Calculations on LaCN2Cl in #11 (+1.5% biaxial strain in the (001) plane) with PBEsol yield a lattice constant a of 5.388 Å, a lattice constant b of 4.045 Å, a lattice constant c of 7.374 Å, a density of 4.509 g/cm³, a mean distance to the nearest neighbour of 1.852 Å and a shortest distance from La to its first shell of neighbours of 2.562 Å. Experimentally, LaCN2Cl (P21/m) has a = 5.33, b = 4.03, c = 7.545 Å (single crystal, 293 K, single-crystal X-ray diffraction, on the paper's own axes).
Calculations on HfSnTe4 in #82 (+2.4% biaxial strain in the (001) plane) with PBE yield a lattice constant a of 6.639 Å, a lattice constant c of 11.42 Å, a density of 5.329 g/cm³, a mean distance to the nearest neighbour of 2.761 Å, a shortest distance from Te to its first shell of neighbours of 2.752 Å and a longest distance from Te to its first shell of neighbours of 2.808 Å.
Calculations on Li2PdI6 in #139 with PBE yield a lattice constant a of 8.641 Å, a lattice constant c of 8.803 Å, a density of 4.455 g/cm³, a mean distance to the nearest neighbour of 2.972 Å and a shortest distance from I to its first shell of neighbours of 2.671 Å.
Calculations on In3GaTe4 in I422 (+2.25% biaxial strain in the (001) plane) with LDA yield a lattice constant a of 8.269 Å, a lattice constant c of 6.854 Å, a density of 6.552 g/cm³, a mean distance to the nearest neighbour of 2.963 Å, a shortest distance from Te to its first shell of neighbours of 2.808 Å and a longest distance from Te to its first shell of neighbours of 2.808 Å.
Calculations on Nb3W3Zn4 in #38 with PBE yield a lattice constant a of 3.431 Å, a lattice constant b of 9.583 Å, a lattice constant c of 9.587 Å, a density of 11.50 g/cm³, a mean distance to the nearest neighbour of 2.499 Å and a shortest distance from Nb to its first shell of neighbours of 2.561 Å.
With PBE, we obtain for CoNiAl2 in #123 a lattice constant a of 2.898 Å, a lattice constant c of 5.690 Å, a density of 5.961 g/cm³ and a mean distance to the nearest neighbour of 2.488 Å.
With PBEsol, we obtain for CrNiSe2 in #164 (at 2.5 GPa) a lattice constant a of 3.566 Å, a lattice constant c of 5.519 Å, a density of 7.338 g/cm³, a mean distance to the nearest neighbour of 2.469 Å, a shortest distance from Cr to its first shell of neighbours of 2.499 Å and a longest distance from Cr to its first shell of neighbours of 2.760 Å.
Calculations on K6ZnTe4 in P63mc (+1% biaxial strain in the (0001) plane) with PBE yield a lattice constant a of 11.09 Å, a lattice constant c of 8.383 Å, a density of 3.013 g/cm³, a mean distance to the nearest neighbour of 3.188 Å, a shortest distance from Zn to its first shell of neighbours of 2.750 Å and a longest distance from Zn to its first shell of neighbours of 2.769 Å.
Calculations on rhodochrosite (MnCO3) in #167 with PBEsol yield a lattice constant a of 4.746 Å, a lattice constant c of 15.40 Å, a density of 3.813 g/cm³, a mean distance to the nearest neighbour of 1.468 Å, a shortest distance from Mn to its first shell of neighbours of 2.165 Å and a longest distance from Mn to its first shell of neighbours of 2.165 Å. Experiment gives it a = 4.777, c = 15.66 Å (rhodochrosite, synthetic) and a density of 3.6 g/cm³ (rhodochrosite, mean specific gravity of gem material).
Calculations on hydrophilite (CaCl2) with PBEsol yield a lattice constant a of 6.188 Å, a lattice constant b of 6.417 Å, a lattice constant c of 4.127 Å, a density of 2.249 g/cm³ and a mean distance to the nearest neighbour of 2.719 Å. In the lab, it shows a = 6.261, b = 6.429, c = 4.167 Å (298 K, X-ray powder diffraction, on the paper's own axes) and a density of 2.1 g/cm³ (298 K).
With PBEsol, we obtain for Ni5PdGe2Si in Amm2 (at 3 GPa) a lattice constant a of 3.254 Å, a lattice constant b of 10.70 Å, a lattice constant c of 6.099 Å, a density of 8.963 g/cm³, a mean distance to the nearest neighbour of 2.297 Å and a mean distance from the Ni site to its first shell of neighbours of 2.476 Å.
Calculations on ScAlO3 in C2/m (-1.5% uniaxial strain along [100]) with PBEsol yield a lattice constant a of 12.40 Å, a lattice constant b of 3.129 Å, a lattice constant c of 5.860 Å, a density of 3.578 g/cm³, a mean distance to the nearest neighbour of 1.829 Å and a shortest distance from O to its first shell of neighbours of 1.764 Å. Experimentally, unstrained ScAlO3 (perovskite, Pnma) has a density of 4.28 g/cm³.
With PBE, we obtain for Co4GaGe3 in #26 a lattice constant a of 3.794 Å, a lattice constant b of 11.27 Å, a lattice constant c of 4.974 Å, a density of 8.169 g/cm³, a mean distance to the nearest neighbour of 2.393 Å and a shortest distance from Ga to its first shell of neighbours of 2.413 Å.
Calculations on MgPb2Se2Te in Imm2 (-1.5% biaxial strain in the (010) plane) with PBEsol yield a lattice constant a of 4.148 Å, a lattice constant b of 6.189 Å, a lattice constant c of 12.61 Å, a density of 7.429 g/cm³, a mean distance to the nearest neighbour of 2.845 Å and a shortest distance from Pb to its first shell of neighbours of 2.918 Å.
Calculations on cubic K2TeCl6 in Fm-3m with PBEsol yield a lattice constant a of 10.03 Å, a density of 2.758 g/cm³ and a mean distance to the nearest neighbour of 2.754 Å. In experiments on K2TeCl6 (Fm-3m), a = 10.16 Å (K2PtCl6 type (J1_1)). In experiments on K2TeCl6 (phase not stated), the density is 2.645 g/cm³.
Calculations on Ca2VN3 in C2/c (at 4 GPa) with PBEsol yield a lattice constant a of 5.450 Å, a lattice constant b of 10.21 Å, a lattice constant c of 11.40 Å, a density of 3.628 g/cm³, a mean distance to the nearest neighbour of 1.970 Å and a shortest distance from N to its first shell of neighbours of 1.733 Å. Experiment gives Ca2VN3 (C2/c) a = 5.595, b = 10.41, c = 11.622 Å (powder, 293 K, diffraction, on the paper's own axes).